compound & symmetry & case & observed & method & remark & result \\
\hline
Al5N3As2 & C2 & - & - & HSE06 & - & calculated minimum direct band gap 1.967 eV \\
dicalcium cuprate & Immm & - & - & PBEsol & - & density of states within about 0.2 eV of the Fermi energy 0.116 states/eV per atom \\
Pd2AuAgSn4 & P-3m1 & on the lattice of Pd2AuCuSn4 & - & PBEsol & - & bulk elastic modulus 131 GPa \\
InGa3Tl4Se8 & P3m1 & - & - & HSE06+D3 & - & mean atomic volume 28.6 Å3/atom \\
MgZn2Se3 & I-4m2 & - & - & SevenNet-l3i5 (machine-learned potential) & - & min. optical phonon freq. at Γ (imag. as negative) 58.23 cm^-1 \\
baddeleyite (zirconia) & - & applied [100]–[010] shear of +2.25% & unstrained ZrO2 (monoclinic, P21/c): smallest direct gap = 5.3 eV (electron energy loss spectroscopy) & MN15 & - & calculated minimum direct band gap 7.096 eV \\
trirutile copper(II) tantalate & - & -1.5% strain applied along the [110] axis & - & r2SCAN & - & mean atomic volume 11.4 Å3/atom \\
Ir2PtNi & Pmm2 & - & - & PBEsol & - & bulk elastic modulus 319 GPa \\
Mn3Ga2Si & Cmmm & - & - & LDA & - & density of states within about 0.2 eV of the Fermi energy 0.624 states/eV per atom; spin polarization around the Fermi energy -35.65 %; highest spin magnetic moment among all atomic sites 2.217 μB \\
YTi2Co2 & I4/mmm & - & - & TM & - & density of states within about 0.2 eV of the Fermi energy 0.836 states/eV per atom \\
CuMnGaS3 & P1 & spins up-down-up-down & - & WC & - & net magnetization 0.00 μB/atom \\
WOCl2 & C2/m & - & - & OFR2 & - & density of states within about 0.2 eV of the Fermi energy 0.249 states/eV per atom \\
Cu2InAlS2Se2 & P1 & pressure: 3 GPa & - & PBEsol & - & harmonic mean of the directional hole effective masses 0.397 m0 \\
Cs2CoSeSF & Cm & - & - & PET-OMat-S+D3(BJ) (machine-learned potential) & - & G_Hill 24.80 GPa; E_Hill 63.50 GPa; ν (Hill average) 0.280; longitudinal sound velocity vl (polycrystalline) 3.850 km/s; transverse elastic wave velocity in the polycrystal 2.127 km/s; θD from the mean sound velocity 248.3 K \\
wurtzite zinc telluride & P6_3mc & - & ZnTe (P63mc): band gap = 2.3 eV (nanostructure, micro-photoluminescence of single nanowires at room temperature) & AM05 & - & calculated minimum direct band gap 1.163 eV \\
LaRu2AsP & I4mm & - & - & r2SCAN & without LO-TO splitting & ω_max(Γ) 354 cm^-1 \\
ScAgSn2Se4 & P-1 & P-1 configuration & - & HSE06 & - & calculated band gap 1.01 eV \\
L12 VPd3 & - & uudd state & - & PBEsol & - & density of states within about 0.4 eV of the Fermi energy 1.211 states/eV per atom; highest spin magnetic moment among all atomic sites 1.165 μB; total energy difference ΔE relative to the FM-initialised state 88.93 meV per V atom \\
Sn3Ge3Se5Te & P4mm & biaxial ε∥ = -0.8%, (001) plane & - & GW (G0W0@r2SCAN) & - & calculated minimum direct band gap 0.442 eV \\
Y2ScNi9 & R-3m & pressure: 6 GPa & - & MACE-MPA-0 (machine-learned potential) & - & mean atomic volume 13.6 Å3/atom \\
Mg2LaTaO6 & C2/m & - & - & HSE06 & - & mean atomic volume 13.4 Å3/atom \\
Re3Pb & P4mm & - & - & rSCAN & - & calculated band gap 0.00 eV \\
Zr5S4 & I4/m & -0.75% biaxial strain in the (001) plane & - & r2SCAN & - & ε⊥ (normal to the (001) plane) 0.541 % \\
CoAuCu2In8 & I4/mmm & - & - & PBEsol & - & mean atomic volume 20.7 Å3/atom \\
InAl3AsPSb2 & I212121 & on the lattice of InGa3AsPSb2 & - & evGW0@r2SCAN & - & calculated band gap 1.64 eV \\
NiPtBi3 & P2_1/m & - & - & PET-OMAD-S (machine-learned potential) & - & mean atomic volume 22.9 Å3/atom \\
Mg2Pd2Ga & Immm & - & - & r2SCAN & - & density of states within about 0.2 eV of the Fermi energy 0.342 states/eV per atom \\
Na3CrH6 & C2/m & - & - & HSEsol & - & mean atomic volume 11.0 Å3/atom \\
Ca2MgPt4Ge3 & P-4m2 & - & - & revTPSS & - & density of states within about 0.2 eV of the Fermi energy 0.570 states/eV per atom \\
LuZrSbO6 & P312 & - & - & TASK & doubtful & harmonic mean of the directional hole effective masses 1.835 m0 \\
C6H10N22O4 & P-1 & at 1.5 GPa & C6H10N22O4 (P-1) at ambient pressure: volume = 10.11 Å³/atom (173 K, diffraction) & HSE06+D3(BJ) & - & mean atomic volume 9.2 Å3/atom \\
Pt7Ni5 & Pmm2 & -1% biaxial strain in the (010) plane & - & PET-OMat-S (machine-learned potential) & - & strain energy 2.700 meV per atom; mean in-plane normal stress in the tension-positive convention -3.096 GPa \\